Simulation summary

crystal; space group; system; method; remark; result; experiment
Mg2GeSiO6; R3, no. 146; neutral Mg antisite on the Ge site (Mg_Ge), 40 atoms per supercell; DFT (PBEsol); -; "mean outward shift of the defect site's first shell of neighbours 0.121 Å; largest shift of a host atom 0.168 Å"; -
MoFe2B4; Immm, no. 71; -; DFT (PBEsol); -; "lattice constant a 2.962 Å; lattice constant b 3.062 Å; lattice constant c 12.51 Å; density 7.344 g/cm³; mean distance to the nearest neighbour 1.931 Å; shortest distance between two atoms 1.780 Å"; a = 2.984, b = 3.128, c = 12.7 Å (diffraction, on the paper's own axes)
Ni2P2S3Te3; Cm, no. 8; sheet, 2-layer stack; DFT (LDA); -; calculated band gap 0.00 eV; -
MoSiC2; P6_3mc, no. 186; As substituting for C (As_C) (next to 3 Mo and 1 Si), sublattice concentration 1/16; r²SCAN+rVV10; doubtful: the average over energy may be far from the value at the Fermi level itself, and can even change the other way; density of states within about 0.4 eV of the Fermi level 0.399 states/eV per atom; -
TiIrO4; Cmmm, no. 65; neutral Ir vacancy defect (Vac_Ir), 24-atom cell, chemical potentials of the pure elements; DFT (PBEsol); -; formation energy 3.41 eV; -
In2AlP2As; P3m1, no. 156; -; DFT (PBE); -; "lattice constant a 4.150 Å; lattice constant c 10.19 Å"; -
In2AlN3; -; (100) film, about 10 Å thick (on the ordered crystal's own axes); WC; -; calculated smallest direct gap 0.902 eV; -
AuIn2Sb2; P-1, no. 2; -; DFT (PBEsol); -; "lattice constant a 6.498 Å; lattice constant b 6.522 Å; lattice constant c 6.556 Å"; -
NiAs-type SnCu; -; (10-10) face, thickness t = 3.6 Å; DFT (r2SCAN); -; work function 4.39 eV; -
cubic double perovskite strontium chromium rhenium oxide; -; -; SCAN; doubtful; net magnetic moment 0.10 μB/atom; Sr2CrReO6 (Fm-3m): saturation moment per atom = 0.129 μB (film, magnetometry)
Ga2AlP3; P3m1, no. 156; Sn substituting for Ga (Sn_Ga) (site 2 of 2), sublattice concentration 1/8; PBEsol+D3(BJ); doubtful: it includes the strain energy of another functional's geometry; substitution energy 1.54 eV; -
Bi2Sb2Se3Te3; Cm, no. 8; sheet, 2-layer stack; PBE+D3(BJ); doubtful; electron affinity 5.15 eV; -
Ta3CN2; Amm2; (010) surface, 9.2 Å film; DFT (PBE); -; "mean distance to the nearest neighbour 2.053 Å; distance between the film's outermost nuclei 8.247 Å; shortest distance between two atoms 1.978 Å"; -
epsilon-iron monosilicide; P2_13, no. 198; neutral Fe vacancy defect (Vac_Fe), 32-atom supercell, Si-rich conditions; MACE-MPA-0+D3(BJ) (machine-learned potential); -; formation energy 0.38 eV; -
GeSi7; R3m, no. 160; neutral Si vacancy defect (Vac_Si) (site 6 of 7), 32-atom supercell, Ge-rich conditions; LAK; doubtful: it includes the strain energy of another functional's geometry; formation energy 4.06 eV; -
hafnium titanate; C2/m, no. 12; -; MACE-MPA-0 (machine-learned potential); -; volume 13.1 Å³/atom; -
Ba2HfTaO6; P4/mmm, no. 123; -; DFT (PBE); -; density of states within about 0.4 eV of the Fermi level 0.195 states/eV per atom; -
In2Ga3As4Sb; Cm, no. 8; (010) face, thickness t = 8.4 Å; DFT (PBE); doubtful: it includes the strain energy of another functional's geometry; surface energy 0.46 J/m2; -
Zn4S3Te; P3m1, no. 156; (11-20) face, thickness t = 3.9 Å; DFT (PBEsol); -; "mean distance to the nearest neighbour 2.279 Å; distance between the film's outermost nuclei 2.960 Å; shortest distance between two atoms 2.234 Å"; -
Hf3ZrN4; P4/mmm, no. 123; -; DFT (r2SCAN); -; "lattice constant a 3.202 Å; lattice constant c 9.069 Å"; -
Ge4STe3; Pm, no. 6; neutral Ge vacancy defect (Vac_Ge) (next to 1 S and 5 Te), 32-atom cell, chemical potentials of the pure elements; AM05; doubtful: it includes the strain energy of another functional's geometry; formation energy 0.63 eV; -
rock-salt silver monochloride; -; neutral Ag interstitial (Ag_i), 32-atom supercell, Ag-rich conditions; PBE+D3; doubtful: it includes the strain energy of another functional's geometry; formation energy 1.58 eV; -
GeBi2S2Te2; -; Se substituting for S (Se_S) (6-fold site) in a sheet, sublattice concentration 1/8; DFT (PBE); doubtful; ionization energy 5.21 eV; -
Sn2Si3CGe4; Cm, no. 8; (010) face, thickness t = 5.8 Å; DFT (PBE); -; surface energy 0.66 J/m2; -